Calculated properties

## Ni2CuSn4 (R-3m), (0001) surface, 8.6 Å film
HSE12s results
density of states within about 0.2 eV of the Fermi level: 0.526 states/eV per atom

## BeZnTe$_2$ (Pna2$_1$), (010)-oriented surface, d$_{slab}$ = 12.4 Å
DFT-PBEsol results
ionization energy: 5.28 eV

## La2MnAu3Ge4 (P-4m2), neutral Au-on-Ge antisite (site 2 of 3), 30-atom cell, from the pure elements
DFT-PBEsol results
formation energy: 0.16 eV

## Mg$_3$La$_3$Pd$_2$In (P$\bar{6}$2m), (10$\bar{1}$0)-oriented surface, d$_{slab}$ = 6.5 Å
r2SCAN+SOC results
remark: doubtful: it includes the strain energy of another functional's geometry
surface energy: 0.99 J/m²

## CuHgInTe$_3$ (Cm), neutral Te interstitial (Te$_{\mathrm{i}}$), 36-site supercell
DFT-PBEsol results
calculated gap between filled and empty levels: 0.000 eV

## MnPd$_6$Al (P4/mmm)
BEEF-vdW results
density of states within about 0.4 eV of the Fermi level: 0.793 states/eV per atom
spin polarisation near the Fermi level: 1.62 %
largest spin moment on one atom: 3.896 μB

## Sc6CN2 (C2/m), (100) surface, 6.9 Å film
DFT-HSE06 results
density of states within about 0.2 eV of the Fermi level: 0.575 states/eV per atom

## Rb$_2$NaMgF$_6$ (I4/mmm)
BEEF-vdW results
density of states within about 0.4 eV of the Fermi level: 1.472 states/eV per atom

## FeAl2 (Fddd), Rh substituting for Fe, 1 in 16
MGGAC results
remark: doubtful: the moment doesn't fit the electron count, so bands are partly filled on this k-mesh
net spin moment of the cell: 18.85 μB
largest spin moment on one atom: 1.766 μB

## BaMg4GeSi2 (P4/mmm), neutral Ba vacancy, 32-atom cell
r2SCAN+D3(BJ)-ATM results
density of states within about 0.4 eV of the Fermi level: 0.216 states/eV per atom

## Ru$_4$FeAl$_3$ (P4/mmm)
DFT-r2SCAN results
density of states within about 0.4 eV of the Fermi level: 0.593 states/eV per atom
largest spin moment on one atom: 2.748 μB

## TaNb$_6$Ru$_7$ (P$\bar{1}$), Hf atom occupying a Nb lattice site (HfNb) (8-fold site), substitution level 1/12
DFT-HSE06 results
substitution energy: -0.83 eV

## BaSiP$_2$O$_8$ (C2/m), S atom occupying an O lattice site (SO) (4-fold site), substitution level 1/24
DFT-HSE06 results
calculated widest gap near the Fermi level: 6.571 eV
calculated gap between filled and empty levels: 6.571 eV

## Sr$_2$TiRuO$_6$ (Fm$\bar{3}$m)
DFT-HSE06 results
formation energy: -2.57 eV per atom

## ZrNbFe$_2$Co$_2$ (Imm2)
BLYP results
density of states within about 0.4 eV of the Fermi level: 1.219 states/eV per atom
spin polarisation near the Fermi level: -11.56 %
largest spin moment on one atom: 1.418 μB

## IrCo$_7$ (R$\bar{3}$m), (11$\bar{2}$0)-oriented surface, d$_{slab}$ = 5.1 Å
DFT-r2SCAN results
remark: doubtful: the cells may be in different spin or electronic states, so their differences needn't come from the stated change
magnetic moment: 1.78 μB per atom

## MgLaNiAl, slab cut parallel to the (110) plane, slab thickness of about 8 Å, indexed in the ordered cell, Al atoms nearest the surface replaced with Tl
DFT-PBEsol results
work function: 4.01 eV

## MgCr$_3$Fe$_2$O$_8$ (R3m), neutral Fe vacancy (VFe) (4-fold site), 28-site supercell
DFT-PBEsol results
remark: doubtful: the cells may be in different spin or electronic states, so their differences needn't come from the stated change
density of states within about 0.4 eV of the Fermi level: 0.593 states/eV per atom
spin polarisation near the Fermi level: 10.45 %
net spin moment of the cell: 17.92 μB

## gadolinium niobate (C2/c), In atom occupying a Nb lattice site (InNb), substitution level 1/4
r2SCANh results
calculated widest gap near the Fermi level: 3.304 eV
net spin moment of the cell: 26 μB
largest spin moment on one atom: 6.951 μB
lab value: undoped GdNbO4 (monoclinic fergusonite, C2/c): band gap 4.93 eV (powder, UV-vis diffuse reflectance)

## Sn$_5$Ge$_3$Si$_4$ (Pm), P atom occupying a Sn lattice site (PSn) (site 5 of 5), substitution level 1/10
DFT-PBEsol results
density of states within about 0.4 eV of the Fermi level: 0.191 states/eV per atom

## Hf$_6$PtTe$_2$ (P31m), neutral Hf antisite on the Te site (HfTe), 27-site supercell
DFT-PBEsol results
density of states within about 0.4 eV of the Fermi level: 0.698 states/eV per atom

## Y4ScSe7 (Cm), neutral Y vacancy (site 1 of 4), 36-atom cell
DFT-r2SCAN results
mean outward shift of the defect site's first shell of neighbours: -0.034 Å
largest shift of a host atom: 0.207 Å

## CuCdGaS$_3$ (Cm), (010)-oriented surface, d$_{slab}$ = 5.7 Å
DFT-r2SCAN results
electron affinity: 3.81 eV

## InGa$_4$As$_5$ (I$\bar{4}$m2)
DFT-r2SCAN results
calculated smallest direct gap: 0.647 eV
lab value: Ga0.8In0.2As (alloy, F-43m): band gap 1.13 eV (film, 300 K, direct, epitaxial single crystal on (100) GaAs, n = 1e17 to 1e18 cm-3, electroreflectance)

## SiGe (Pmm2), neutral Si vacancy (VSi) (site 4 of 5), 64-site supercell
DFT-PBEsol results
remark: doubtful: a label or description may not fit the structure that was computed
calculated gap between filled and empty levels: 0.000 eV

## Ba2Mg17 (R-3m), neutral Mg vacancy (10-fold site), 38-atom cell
r2SCAN+SOC results
density of states within about 0.4 eV of the Fermi level: 0.512 states/eV per atom

## Ta$_7$Nb$_5$ (Cmmm), Ti atom occupying a Nb lattice site (TiNb) (site 3 of 3), substitution level 1/10
r2SCAN+SOC results
remark: doubtful: it includes the strain energy of another functional's geometry
substitution energy: 0.16 eV

## Ba$_2$YB$_2$O$_6$Cl (P2$_1$/m), neutral Ba vacancy (VBa) (11-fold site), 48-site supercell
RS-DDH results
calculated widest gap near the Fermi level: 5.039 eV
calculated gap between filled and empty levels: 1.466 eV
net spin moment of the cell: 2 μB
largest spin moment on one atom: 0.403 μB

## CaPb$_3$ (Pm$\bar{3}$m), neutral Ca vacancy (VCa), 32-atom supercell, Ca-rich conditions
LAK results
formation energy: 1.35 eV

## Cu$_7$Al$_6$ (R$\bar{3}$m), (10$\bar{1}$1)-oriented surface, d$_{slab}$ = 8.3 Å
EAM (force field) results
surface energy: 1.31 J/m²

## La4Cd2Zn2SbP3O4 (Fmm2)
MACE-MPA-0 (machine-learned potential) results
transverse speed of sound in a polycrystal: 2.265 km/s
elastic Debye temperature: 278.1 K

## CoIn$_4$ (Pm$\bar{3}$m)
mBEEF results
formation energy: 0.05 eV per atom